Simulation summary

Formula & Space group & System & Functional & Theoretical bandgap [eV] & measured \\
\hline
Ta2AgCu5 & P4/mmm, #123 & - & HSE06 & 0.0 & - \\
NiAg4Sn & C2/m, #12 & - & PBEsol+DMFT & 0.0 & - \\
ordered Mg0.25Zn0.75O & P-43m, #215 & external pressure of 2 GPa & AM05 & 1.5 & Mg0.25Zn0.75O (alloy, P63mc): band gap = 3.83 eV (film, optical absorption) \\
Pb5Sn2S5Se2 & R3m, #160 & - & HSE06 & 0.4 & - \\